DFT results

[r2SCAN] O2Sn in P321, #150: magnetic moment = 0.0 Bohr magnetons per atom
[HSEsol] CdLa2O12PdPtSm2Zn in P-1, #2: ΔH_f = -2.3 eV atom⁻¹
[r2SCAN] Sr2Ca3CdO6 in Fddd: mass per unit volume = 4.73 g/cm3, energy relative to competing phases = 31 meV/atom, cohesive energy E_c = 5.11 eV atom⁻¹
[PBEsol] GaO4V in C2/m, #12: incompressibility = 150 GPa
[r2SCAN] Gd2O5Ti in Pnma, #62: incompressibility = 142 GPa
[r2SCAN] SSe2Si12Ti9 in Imm2, #44: weighted surface energy γ̄ (Wulff shape) = 0.60 J/m^2, largest {hkl} Wulff area fraction = 73 %, particle flatness (Wulff model) = 5.49, elongation of the equilibrium crystal shape = 1.03, equilibrium morphology sphericity = 0.59, formation energy ΔE_f for a 5 nm crystallite = -0.644 eV atom⁻¹
[r2SCAN+rVV10] O4PTl in Pnma, #62: volume = 13 A^3/atom [lab value: O4PTl (Cmcm): volume = 12.73 Å³/atom (diffraction)]
[r2SCAN+rVV10] K2MgSiS4 in P42/mcm: incompressibility = 39 GPa
[HSE06] BeO4Rh2 in Fd-3m, #227: volume = 9 A^3/atom
[HSE06+D3] CdZn8O8(OH)F in Cmc21: calculated smallest valence-to-conduction band separation at the same k-point = 1.98 eV, calculated energy gap including spin-orbit interaction = 1.98 eV, mass per unit volume = 5.77 g/cm3, energy relative to competing phases = 40 meV/atom
[r2SCAN] SrNd3Al2O7N in Amm2 (remark: 4f moments left out): magnetic moment = 0.0 Bohr magnetons per atom
[r2SCAN] CdAu2O4 in Fddd: calculated E_gap = 1.1 eV
[DD-r2SCANH] MgO4Sc2 in Fd-3m, #227: calculated E_gap = 7.1 eV
[PBEsol ΔSCF, scaled to measurement] KBa2Y(CN2)4 in P422: estimated lowest 4f→5d absorption energy of Ce³⁺ = 2.54 eV
[r2SCAN] IrRu3Te8 in R-3, #148: magnetic moment = 0.0 Bohr magnetons per atom
[evGW0] Ag2MgSSe3Si in Cm, #8: calculated E_gap = 2.4 eV